[PET-OMAD-S (machine-learned potential)] tantalum niobium oxide TaNbO5 (P2_1/m, #11), at p = 8 GPa: average volume per atom = 13.3 Å^3/atom
[AM05] niobium vanadium oxide Nb3VO8 (Cmmm, #65): calculated Eg = 0.00 eV
[MACE-MPA-0 (machine-learned potential)] carbon (C) (R-3, #148): average volume per atom = 5.5 Å^3/atom; vs measured: C (Fd-3m): volume = 5.67 Å³/atom (293 K, diffraction)
[r²SCAN] cubic BaZrO3 (Pm-3m) (remark: doubtful): hole eff. mass (directional harmonic avg.) = 1.269 m0
[PBE] tantalum tungsten titanium silicide TaWTi2Si4 (Pmm2, #25), (100)-plane biaxial strain: -2%: calculated Eg = 0.00 eV
[PBE] potassium lithium antimonide K2LiSb (Cmcm, #63): average volume per atom = 36.1 Å^3/atom
[PBEsol] Cr2S3 (R-3), on the lattice of Cr2Se3: maximum site-projected spin moment = 3.150 μ_B; vs measured: unstrained Cr2S3 (β, R-3): ordered moment = 1.36 μB (for Cr, 4.2 K, Cr II site)
[PBE0@PBE] YAgSTe (Pmm2, #25): calculated Eg = 1.62 eV
[MACE-MPA-0 (machine-learned potential)] SnSO5 (Pnma, #62): formation enthalpy = -1.46 eV atom⁻¹
[PBEsol] bismuth bromide Bi7Br3 (C2/m, #12), at p = 3 GPa: a-axis lattice constant = 15.25 Å, cell length b = 5.781 Å, cell length c = 7.161 Å, crystal density = 9.614 g/cm^3, mean nearest-neighbor separation = 2.958 Å
[PBEsol] tin lead silicide Sn2Pb7Si (R3m, #160) (remark: doubtful: it includes the strain energy of another functional's geometry): formation enthalpy = 0.33 eV atom⁻¹
[r²SCAN] HgPSe2S, isolated sheet: hole eff. mass (directional harmonic avg.) = 0.436 m0
[PET-OMAD-S (machine-learned potential)] Ge2Si (I4/mmm): formation enthalpy = 0.34 eV atom⁻¹
[PBE] LaCu2PS2 (I4/mmm, #139): average volume per atom = 23.4 Å^3/atom
[PBEsol] tetragonal BaNi2As2 (I4/mmm, #139), (001)-plane biaxial strain: +0.75%: a-axis lattice constant = 4.117 Å, cell length c = 11.52 Å, crystal density = 6.882 g/cm^3, mean nearest-neighbor separation = 2.552 Å, shortest Ba nearest-neighbour distance = 3.407 Å, longest Ba–neighbour distance in the first coordination sphere = 3.540 Å; vs measured: unstrained BaNi2As2 (ThCr2Si2 type, I4/mmm): a = 4.136, c = 11.66 Å (single crystal, 200 K, single-crystal neutron diffraction)
[MACE-MPA-0 (machine-learned potential)] tantalum tungsten molybdenum carbide Ta2W2MoC5 (C2, #5), at p = 8 GPa: average volume per atom = 10.6 Å^3/atom